Simulation summary

formula & symmetry & system & theory & remark & result & measured \\
\hline
cubic perovskite CaNbO3 & Pm-3m & - & PBEsol+DMFT & - & largest long-lived d-shell local moment in the paramagnetic state 0.135 Bohr magnetons; max. d-shell μ$_{inst}$ 1.488 Bohr magnetons; quasiparticle mass renormalization 1.188 & - \\
orthorhombic Sc$_{2}$PdCuAl$_{4}$ & No. 38 & - & PBEsol & - & resistivity ρ at 300 K 25.1 μΩ cm & - \\
wurtzite gallium nitride & No. 186 & - & PET-MAD-S 1.6 (machine-learned potential) & - & cell volume per atom 11.4 Å^3/atom & volume = 11.52 Å³/atom (diffraction) \\
monoclinic ZnAl$_{2}$GeN$_{4}$ & No. 6 & - & r2SCAN & - & cell volume per atom 10.9 Å^3/atom & - \\
orthorhombic InTe (indium monotelluride) & No. 42 & - & HSE12 & - & computed band gap E$_{g}$ 1.24 eV & InTe (I4/mcm): band gap = 0.22 eV (polycrystal, optical absorption) \\
AgPb2Br5 & C2/c & - & r2SCAN & without LO-TO splitting & top zone-centre optical mode 135 cm^-1 & - \\
rhombohedral SrCaS$_{2}$ & No. 166 & - & PBEsol+D3(BJ) & without LO-TO splitting & top zone-centre optical mode 266 cm^-1 & - \\
trigonal CsZnSbCl$_{6}$ & No. 149 & - & SCAN+rVV10 & - & cell volume per atom 32.5 Å^3/atom & - \\
HfWMo2Se8 & C2 & - & r²SCAN+rVV10 & - & average nearest-neighbor distance at the 3-coordinate Se site 2.566 angstrom & - \\
cubic Nb$_{2}$CrCu & No. 225 & - & vdW-DF-C09 & doubtful & average electron speed at the Fermi level 3.508 10⁵ m/s & - \\
tetragonal CoPt$_{8}$ & No. 139 & -0.75% (001) biaxial strain & HSE06 & - & computed band gap E$_{g}$ 0.00 eV & - \\
In2PSb & R3m & - & r2SCAN & - & enthalpy of formation -0.25 eV atom⁻¹ & - \\
tetragonal In$_{2}$SnSe & No. 122 & - & r2SCAN & - & Hill shear modulus 17.25 GPa; Young's modulus E in the Hill approximation 45.31 GPa; elastic stiffness c11 53.17 GPa; elastic stiffness c12 34.73 GPa; elastic stiffness c13 32.65 GPa; elastic stiffness c33 58.02 GPa & - \\
monoclinic BaCN$_{2}$ (barium cyanamide) & No. 12 & - & PBEsol & - & Hill shear modulus 9.28 GPa; Young's modulus E in the Hill approximation 26.29 GPa; highest zone-center phonon frequency of the computed cell 2008 cm^-1; Poisson's ratio (Voigt–Reuss–Hill average) 0.417; v$_{L}$ (polycrystal) 4.188 km/s; polycrystalline transverse sound velocity 1.583 km/s & - \\
orthorhombic LaAlO$_{3}$ (lanthanum aluminate) & No. 74 & - & PBEsol & - & highest zone-center phonon frequency of the computed cell 751.8 cm^-1 & - \\
cubic LuNi$_{4}$Au & No. 216 & - & PET-OMat-S (machine-learned potential) & - & cell volume per atom 13.7 Å^3/atom & - \\
orthorhombic ScHf$_{4}$Ti & No. 38 & - & TM & - & cell volume per atom 21.3 Å^3/atom & - \\
trigonal Sr$_{3}$STe$_{2}$ & No. 164 & - & r2SCAN & - & elastic Debye temperature θ$_{D}$ 242.5 K & - \\
trigonal Cd$_{3}$Hg$_{5}$S$_{6}$Se$_{2}$ & No. 156 & - & HSE06 & - & computed band gap E$_{g}$ 0.45 eV & - \\
tetragonal Pt$_{6}$InAl & No. 123 & - & HSE06 & - & enthalpy of formation -0.68 eV atom⁻¹ & - \\
triclinic SnGe$_{3}$S$_{8}$ & No. 1 & - & PBEsol & - & electron effective mass m* 0.41 m_e & - \\
rhombohedral F (fluorine) & No. 166 & - & r2SCAN & - & computed direct gap E$_{g}$,dir 3.809 eV & - \\
trigonal HfCr$_{2}$SiC$_{4}$ & No. 156 & - & MACE-MPA-0 (machine-learned potential) & - & cell volume per atom 11.6 Å^3/atom & - \\
LiZrNO & P-6m2 & - & rMS-RPBEl & - & computed direct gap E$_{g}$,dir 1.859 eV & - \\
tetragonal HfPdZnSi$_{2}$ & No. 119 & - & r2SCAN & - & (ρλ)_c 41.06 10⁻¹⁶ Ω m² & - \\
monoclinic PtSSe & No. 12 & +1.2% (100) biaxial strain & rVV10 & - & cell volume per atom 22.4 Å^3/atom & - \\
orthorhombic Co$_{2}$TaAl$_{3}$ & No. 65 & - & PET-OMat-S (machine-learned potential) & - & enthalpy of formation -0.26 eV atom⁻¹ & - \\
paramontroseite vanadium dioxide & No. 62 & +1.2% (010) biaxial strain & PBEsol & without LO-TO splitting & top zone-centre optical mode 634 cm^-1 & unstrained VO2 (low-temperature phase, P21/c): highest zone-centre phonon = 710 cm⁻¹ (infrared-active, E perpendicular to a_m, infrared spectroscopy) \\
tetragonal CaScTaCu$_{2}$ & No. 119 & - & HISS & doubtful: it relaxed to a cell whose proportions differ from the given one's by over 8% & cell volume per atom 21.0 Å^3/atom & - \\
GaAlSb2 & Pmm2 & - & AM05 & - & computed band gap E$_{g}$ 0.69 eV & - \\
tetragonal Pt$_{3}$Ni$_{2}$Au & No. 123 & pressure: 10 GPa & r2SCAN & doubtful & wavenumber of the lowest-lying optical phonon at the Brillouin zone centre (negative if imaginary) 63.43 cm^-1 & - \\
tetragonal YTaAs & No. 139 & +0.75% (001) biaxial strain & HSE06 & without LO-TO splitting & top zone-centre optical mode 219 cm^-1 & - \\